Li7CuFe2O10 in P-1
functional: r2SCAN+U
largest atomic moment: 2.62 μB
magnetisation: 0.00 T
lead of parallel spins over the best other order: -6 meV per magnetic atom

Zr2SnSe6 in P-31m
functional: optB88-vdW
formation energy: -0.99 eV per atom

Ba3Pb3V4O16 in P1
functional: a learned potential, which relaxed it where DFT didn't
volume, as a learned potential alone relaxes it: 15.16 Å³ per atom
formation energy, as a learned potential alone relaxes it: -2.496 eV per atom
energy above rivals, as a learned potential alone relaxes it: 17 meV per atom

RbGa15O23 in R-3m, non-spin-polarized
functional: DFT (r2SCAN)
volume: 10.6 Å³ per atom

LiMnF3 in Pm-3m
functional: DFT (r2SCAN)
volume: 9.4 Å³ per atom

CaThF6 in Cmme
functional: DFT (r2SCAN)
formation energy: -4.31 eV per atom

CuCo4O5 in P-1
functional: r2SCAN+U
largest atomic moment: 2.58 μB
magnetisation: 0.00 T

RbGdTe4 in P4/nbm
functional: DFT (r2SCAN)
volume: 36.4 Å³ per atom
lab value: volume 35.29 Å³/atom (diffraction)

Mg4Os2Be in I4/mmm
functional: r2SCAN+rVV10
remark: the magnetic order is undecided
largest atomic moment: 0.37 μB
magnetisation: 0.09 T
size of the spin polarisation at Fermi level: 12 %
lead of parallel spins over the best other order: 1.1 meV per magnetic atom

β-PtBr2
functional: r2SCAN+rVV10
density: 7.28 g/cm³
energy above competing phases: 31 meV/atom
cohesive energy: 3.29 eV/atom
lab value: PtBr2 (phase not stated): density 6.65 g/cm³ (298 K), cohesive energy 2.96 eV per atom (heats of formation)

Fe2ZnN in P63/mmc
functional: DFT-PBE
net magnetic moment: 0.00 μB per atom

BaAl2 in Imma
functional: DFT (r2SCAN)
density: 3.89 g/cm³
energy above competing phases: 9 meV/atom
cohesive energy: 3.36 eV/atom
states at Fermi level: 0.11 per eV per atom

CsLiZnCl4 in I-4
functional: r2SCANh
net magnetic moment: 0.00 μB per atom

fluorite-type CoF2
functional: r2SCAN+rVV10
computed least direct gap: 2.84 eV

Tl2PbHgSe4 in I-42m
functional: r2SCAN+rVV10
formation energy: -0.33 eV per atom

ScRuP in P-62m
functional: DFT-PBE
formation energy: -1.20 eV per atom

hexagonal Li2O2 in P63/mmc
functional: r2SCAN+rVV10
density: 2.42 g/cm³
energy above competing phases: -45 meV/atom
cohesive energy: 3.80 eV/atom
lab value: density 2.363 g/cm³ (hexagonal)

U5Ni3C in Ama2
functional: DFT (r2SCAN)
largest atomic moment: 1.94 μB
size of the spin polarisation at Fermi level: 48 %

AgInAl2Te5 in P1
functional: hybrid DFT (HSE06)
computed band gap: 1.95 eV

K3VO4 in I-42m
functional: DFT (r2SCAN)
computed band gap: 4.24 eV

NaIn4Br5 in Amm2
functional: r2SCAN+rVV10
net magnetic moment: 0.00 μB per atom

(CH4O)(Cl2) in P21
functional: r2SCAN+D4
density: 1.46 g/cm³
energy above competing phases: 339 meV/atom

Rb2KInH6 in Fm-3m
functional: DFT (r2SCAN)
formation energy: -0.18 eV per atom

SrTl2In2 in I4/mmm
functional: DFT (r2SCAN)
formation energy: -0.30 eV per atom

V2FePt3 in P4/nmm
functional: DFT (r2SCAN)
formation energy: -0.58 eV per atom

CuNi3Sn2S8 in Imm2
functional: PBEsol+DMFT at 600 K with a fixed double counting, paramagnetic
paramagnet's gap by DMFT: 0.0 eV
mass enhancement by DMFT: 1.7
electronic heat capacity coefficient γ by DMFT, per formula unit: 29.5 mJ/(mol K²)
largest instantaneous local moment along one axis by DMFT: 1.17 μB
paramagnet's largest lasting local moment along one axis by DMFT: 0.5 μB

Cs4CrSiP4 in P2/m
functional: r2SCAN+rVV10
computed least direct gap: 0.36 eV

Cs2RbI3 in P-3m1
functional: HSEsol
computed band gap: 4.66 eV

Mg2SiS4 in R-3, non-spin-polarized
functional: r2SCANh
computed band gap: 4.26 eV

CoFeF6 in R-3
functional: DFT-PBE
formation energy: -1.97 eV per atom

BaNiCuGe2 in I-4m2
functional: DFT (r2SCAN)
net magnetic moment: 0.00 μB per atom

Al2Se3 in Cc
functional: HSEsol
computed least direct gap: 2.97 eV
density: 3.96 g/cm³
lab value: Al2Se3 (defect wurtzite, P63mc): density 3.91 g/cm³; Al2Se3 (wurtzite, P63mc): band gap 3.1 eV (298 K)